Calculated properties

PBEsol gives monoclinic In3GaAlP2As3 (space group Cm) a mean atomic volume of 25 Å³ per atom.
PBEsol gives orthorhombic InHClF (space group Pmmm) a mean atomic volume of 20 Å³ per atom.
LDA gives SrCaPd2In (space group Cc) a mean atomic volume of 23 Å³ per atom.
PBE gives monoclinic ordered In0.75Al0.25P (space group Cm) a mean atomic volume of 25 Å³ per atom.
PET-OMat-S (machine-learned potential) gives monoclinic Ge2BiSbSe5 (space group Cm) a mean atomic volume of 28 Å³ per atom.
PBEsol gives triclinic NbTa2TiO8 (space group P-1) a mean atomic volume of 11 Å³ per atom.
PBE predicts that rhombohedral CaGeSi (space group R3m) has a mean atomic volume of 23 Å³ per atom.
PBE predicts that Pt2CuAl6 (space group P-3m1) has a mean atomic volume of 17 Å³ per atom.
PBEsol gives monoclinic ScCu2InO4 (space group C2/m) a mean atomic volume of 13 Å³ per atom.
PET-OMat-S (machine-learned potential) predicts that tetragonal Li4SrPb3N4 (space group I-42m) has a mean atomic volume of 18 Å³ per atom.
rVV10 gives tetragonal BiOBr (space group P4/nmm) a mean atomic volume of 22 Å³ per atom. Experimentally, it has a volume of 20.64 Å³/atom (diffraction).
PET-MAD-S 1.6 (machine-learned potential) gives cubic Na4H3F (space group Pm-3m) a mean atomic volume of 13 Å³ per atom.
PBEsol gives trigonal ordered Zn0.125Cd0.875Te (space group P3m1) a mean atomic volume of 33 Å³ per atom.
SevenNet-0 (machine-learned potential) predicts that Hf2TiN3 (space group R32) has a mean atomic volume of 11 Å³ per atom.
SevenNet-l3i5 (machine-learned potential) gives monoclinic TiV3Co4Si4 (space group Pm) a mean atomic volume of 12 Å³ per atom.
PET-MAD-S 1.6 (machine-learned potential) predicts that HfNbAl6 (space group C2/m) has a mean atomic volume of 16 Å³ per atom.
PET-OMat-S (machine-learned potential) predicts that K2PdAs2 (space group Cmcm) has a mean atomic volume of 29 Å³ per atom.
AM05 predicts that monoclinic In5GaAl2P6Sb2 (space group Pm) has a mean atomic volume of 26 Å³ per atom.
PBE+D3(BJ) predicts that rhombohedral NbSSe (space group R3m) has a mean atomic volume of 20 Å³ per atom.
LDA predicts that cubic ordered BeSe0.75S0.25 (space group P-43m) has a mean atomic volume of 16 Å³ per atom.
PBEsol gives cubic silver (space group Fm-3m) a mean atomic volume of 17 Å³ per atom. Measurements on it find a volume of 17.05 Å³/atom (293 K, diffraction).
PET-OMAD-S (machine-learned potential) gives scheelite-type PWO a mean atomic volume of 15 Å³ per atom. As measured, PbWO4 (I41/a) has a volume of 14.81 Å³/atom (290 K, diffraction).
PET-MAD-S 1.6 (machine-learned potential) predicts that monoclinic Sc2InN3 (space group C2/m) has a mean atomic volume of 12 Å³ per atom.
PBE predicts that orthorhombic Cs2PbCdBr3Cl3 (space group Cmmm) has a mean atomic volume of 37 Å³ per atom.